{"compound": "MoAl2", "space_group": "Cmmm", "method": "r2SCAN", "density of electronic states g(E) within roughly 0.2 eV on either side of the Fermi level [states/eV per atom]": 0.670, "intraband plasma frequency ω_p (isotropic average) [eV]": 3.449, "bulk resistivity × MFP, directional mean [10⁻¹⁶ Ω m²]": 15.48}
{"compound": "AgTlI4", "space_group": "I-4, tetragonal", "system": "external pressure of 3 GPa", "method": "HISS", "calculated band-gap energy [eV]": 1.64}
{"compound": "Na3As-type Na3Sb", "measured": "volume = 29.48 Å³/atom (diffraction)", "method": "WC", "volume per atom [Å³ per atom]": 29.3}
{"compound": "MgRhZn", "space_group": "Amm2, orthorhombic", "method": "HSE06", "density of electronic states g(E) within roughly 0.2 eV on either side of the Fermi level [states/eV per atom]": 0.212, "Hill shear modulus [GPa]": 59.05, "Young's modulus (Voigt–Reuss–Hill average) [GPa]": 151.4, "ν_H": 0.282, "isotropic aggregate V_P [km/s]": 5.181, "shear sound speed (polycrystalline) [km/s]": 2.855}
{"compound": "Zr2PtCuAl4", "space_group": "Amm2", "method": "PBEsol", "volume per atom [Å³ per atom]": 16.4}
{"compound": "V3PtN", "space_group": "Pm-3m, cubic", "method": "r2SCAN", "formation energy [eV/atom]": -0.89}
{"compound": "CaOs2Al3", "space_group": "P4/mmm, tetragonal", "method": "SevenNet-0 (machine-learned potential)", "lowest optical-branch frequency at the BZ center (negative for an imaginary mode) [cm⁻¹]": 58.04}
{"compound": "Mo4GeSi7", "space_group": "Pmm2, orthorhombic", "method": "r2SCAN", "formation energy [eV/atom]": -0.42}
{"compound": "NbNi2", "space_group": "I4/mmm, tetragonal", "method": "r2SCAN", "density of electronic states g(E) within roughly 0.2 eV on either side of the Fermi level [states/eV per atom]": 0.504, "⟨v_F⟩ [10⁵ m/s]": 3.797}
{"compound": "Mg2ScCu3", "space_group": "P4/mmm, tetragonal", "method": "SG4", "remark": "without LO-TO splitting", "ω_max(Γ) [cm⁻¹]": 269}
{"compound": "Sr2Ag2AsPO8", "space_group": "Amm2, orthorhombic", "system": "uniaxial strain ∥ [010]: +2%", "method": "HSE06+BSE", "binding energy of the lowest Q = 0 exciton [eV]": 0.883, "refractive index n at 589 nm with electron-hole interaction": 1.863}
{"compound": "Ga2AlPSb2", "space_group": "P3m1, trigonal", "system": "(10-10)-plane biaxial strain: +1%", "method": "HSE06", "calculated band-gap energy [eV]": 0.00}
{"compound": "Al6P3AsSb2", "space_group": "P3m1, trigonal", "method": "r2SCAN", "D_calc [g/cc]": 3.348, "average nearest-neighbor distance [Å]": 2.436, "lattice parameter along the a axis [Å]": 4.056, "length of lattice vector c [Å]": 19.96, "average distance from the Al site to its 4 nearest neighbors [Å]": 2.491}
{"compound": "SrZnO2", "space_group": "R-3m, rhombohedral", "method": "PBEsol", "electron effective mass m* [m_0]": 0.52}
{"compound": "Hf4Nb4InGa", "space_group": "Cmmm, orthorhombic", "method": "r2SCAN", "remark": "without LO-TO splitting", "ω_max(Γ) [cm⁻¹]": 224}
{"compound": "Nb2RuNiSn2", "space_group": "I-42d, tetragonal", "method": "TPSSh", "calculated band-gap energy [eV]": 0.62}